Ti2NiPd (P4mm) / PET-OMat-S (machine-learned potential) / formation energy -0.41 eV per atom
Cd3Hg3Se2Te4 (C222) / Stillinger-Weber (force field) / transverse speed of sound in a polycrystal 1.643 km/s / elastic Debye temperature 172.9 K
Au2Pt (Immm), on the lattice of Rh2Pt / MACE-MPA-0 (machine-learned potential) (remark: without LO-TO splitting) / highest zone-center phonon frequency 191 cm⁻¹
ZrTaRu2 (P4/mmm) / r2SCAN / density of states within about 0.2 eV of the Fermi level 0.775 states/eV per atom / mean Fermi velocity 3.976 10⁵ m/s / Drude plasma energy (mean over directions) 5.380 eV / Drude plasma energy (in the basal plane) 4.874 eV / Drude plasma energy (along c) 6.271 eV / resistivity times mean free path, ρλ (mean over directions) 9.604 10⁻¹⁶ Ω m²
HgMn4S2Te3 (R3m), cell parameters taken from HgZn4S2Te3 / r2SCAN / density of states within about 0.2 eV of the Fermi level 0.196 states/eV per atom / spin polarisation near the Fermi level -69.14 % / largest spin moment on one atom 4.485 μB
bismuth(III) phosphate (Cmcm) / r2SCAN (remark: without LO-TO splitting) / highest zone-center phonon frequency 1051 cm⁻¹ [measured: BiPO4 (P21/c): highest zone-centre phonon 1076 cm⁻¹ (FTIR of powder)]
beryllium selenide (P-3m1) / PET-MAD-S 1.6+D3(BJ) (machine-learned potential) / volume 18.1 Å³ per atom
Mn2FeAl (P4/mmm), on the lattice of Mn2FeGa / LDA (VWN) / density of states within about 0.2 eV of the Fermi level 0.881 states/eV per atom / mean Fermi velocity 2.508 10⁵ m/s / spin polarisation near the Fermi level 17.83 % / largest spin moment on one atom 1.735 μB
Sr2CdS3 (Immm) / r2SCAN (remark: without LO-TO splitting) / highest zone-center phonon frequency 259 cm⁻¹
CaYIrRh3 (R3m) / r2SCAN / volume 17.6 Å³ per atom
KNaCdO2 (C2/m) / B3LYP / theoretical band gap 2.73 eV
tin monoselenide (Cmc21) / HSE06 (remark: doubtful: it includes the strain energy of another functional's geometry) / formation energy -0.43 eV per atom [measured: SnSe (Pnma): formation enthalpy -88.7 kJ/mol (298.15 K)]
HgPbF6 (R-3) / PET-MAD-S 1.6 (machine-learned potential) / volume 16.1 Å³ per atom
ε-indium monoselenide, ε = +2.4% along [0001], all other strain components zero / LDA (remark: without LO-TO splitting) / highest zone-center phonon frequency 230 cm⁻¹ [measured: unstrained InSe (P-6m2): highest zone-centre phonon 226 cm⁻¹ (Raman scattering)]
BaCd2O3 (P-3m1), on the lattice of SrCd2O3 / r2SCAN / mean distance to the nearest neighbour 2.397 Å / mean distance from the Ba site to its 6 nearest neighbours 2.589 Å
Ba3Y4O9 (R-3) / PBE0-1/3 / theoretical smallest direct gap 6.452 eV [measured: Ba3Y4O9 (R3): band gap 5.59 eV (powder, diffuse reflectance)]
Ti4In (Immm) / HSE06 / density of states within about 0.4 eV of the Fermi level 0.626 states/eV per atom
TiMo (Amm2) / PBEsol / theoretical band gap 0.00 eV
titanite-type CaGe2O5 (C2/c), ε = -3% along [010], all other strain components zero / HSE06 / theoretical smallest direct gap 4.987 eV
InGa6P7 (R3m) / PBEsol+D3(BJ) (remark: doubtful: it includes the strain energy of another functional's geometry) / formation energy -0.32 eV per atom
MgCdRh2N2 (P4/mmm) / r2SCAN / density of states within about 0.2 eV of the Fermi level 0.471 states/eV per atom / shear modulus (Hill average) 53.40 GPa / Young's modulus (Hill average) 142.8 GPa / elastic constant C11 168.9 GPa / elastic constant C12 73.28 GPa / elastic constant C13 108.7 GPa
Hf2TaIn (P4/mmm) / PBEsol / lowest optical phonon at the zone centre (negative if imaginary) 110.7 cm⁻¹ / resistivity from phonons at 300 K (in the basal plane) 33.11 μΩ cm / resistivity from phonons at 300 K (along c) 92.58 μΩ cm / electron-phonon coupling constant λ 0.728 / electrons' mean free path at 300 K 2.823 nm
SrClBr (R-3m), +1% (11-20) biaxial strain / HSE06+BSE / refractive index at 589 nm with excitons 1.910
HfZrTiS6 (Cm), +1.2% uniaxial deformation along [010] / rVV10 / volume 22.0 Å³ per atom